{"formula": "InGa3Al2Sb6", "sg": "No. 8", "xc": "HISS+SOC", "cell volume per atom [A^3/atom]": 29.5}
{"formula": "SrBaSSe", "sg": "R3m", "xc": "optB88-vdW", "cell volume per atom [A^3/atom]": 31.6}
{"formula": "Pt2NiSi6", "sg": "No. 164", "xc": "AM05", "cell volume per atom [A^3/atom]": 15.1}
{"formula": "AgBSe2", "sg": "No. 15", "xc": "r²SCAN", "formation energy per atom [eV atom⁻¹]": -0.10}
{"formula": "Ti8CuAgZn2", "sg": "No. 139", "xc": "WC", "density of states within about 0.4 eV of the Fermi energy [states/eV per atom]": 0.869}
{"formula": "copper(II) sulphide (CuS)", "sg": "No. 186", "xc": "r²SCAN", "remark": "without LO-TO splitting", "highest phonon wavenumber at q = 0 (without LO–TO splitting) [cm-1]": 328, "measured": "CuS (hexagonal covellite, P63/mmc): highest zone-centre phonon = 474.6 cm⁻¹ (powder, nanostructure, Raman spectroscopy)"}
{"formula": "molybdenum monoarsenide (MoAs)", "sg": "No. 187", "case": "-3% uniaxial strain along [0001]", "xc": "r²SCAN", "resistivity–mean free path product in the basal plane [10⁻¹⁶ Ω m²]": 13.74, "c-axis resistivity–mean free path product [10⁻¹⁶ Ω m²]": 9.962, "strain energy per atom [meV per atom]": 15.14, "σ_uniaxial (tensile > 0) [GPa]": -9.979}
{"formula": "Ba4Se2BrCl3", "sg": "Cm", "xc": "GGA-PBEsol", "remark": "without LO-TO splitting", "highest phonon wavenumber at q = 0 (without LO–TO splitting) [cm-1]": 178}
{"formula": "Si4Ge3Sn", "sg": "Cm", "case": "-2% biaxial strain in the (001) plane", "xc": "GGA-PBEsol", "unit-cell edge length a [Å]": 14.03, "cell length b [Å]": 3.924, "lattice parameter c [Å]": 6.613, "calculated density [g cm⁻³]": 4.114, "mean nearest-neighbour (NN) spacing [Å]": 2.385, "shortest Ge–neighbor distance in the first coordination shell [Å]": 2.346}
{"formula": "InAl2As3", "sg": "No. 44", "xc": "GGA-PBEsol", "cell volume per atom [A^3/atom]": 24.5}
{"formula": "RbNaAuBi", "sg": "No. 40", "xc": "r²SCAN+D3(BJ)-ATM", "remark": "doubtful", "mean electronic dielectric constant ε∞": 9.634, "polarization-averaged long-wavelength refractive index": 3.104}
{"formula": "InAlN2", "sg": "R-3m", "case": "at 12 GPa", "xc": "r²SCAN", "remark": "doubtful", "average κL at 300 K [W/m-K]": 22.11, "c-axis lattice thermal conductivity at 300 K [W/m-K]": 22.23, "direction-averaged lattice contribution to the thermal conductivity at 300 K with every element isotopically pure [W/m-K]": 22.15}
{"formula": "CdHgSSe", "sg": "Pmm2", "xc": "evGW@r²SCAN", "calculated minimum vertical band gap [eV]": 0.640}
{"formula": "Gd2AsN", "sg": "No. 123", "xc": "PET-OMat-S (machine-learned potential)", "formation energy per atom [eV atom⁻¹]": -1.18}
{"formula": "V2WGe2Si4", "sg": "C222", "xc": "r²SCAN", "density of states within about 0.2 eV of the Fermi energy [states/eV per atom]": 0.400}
{"formula": "Al3NPAs", "sg": "No. 44", "case": "at 10 GPa", "xc": "GGA-PBEsol", "remark": "without LO-TO splitting", "highest phonon wavenumber at q = 0 (without LO–TO splitting) [cm-1]": 600}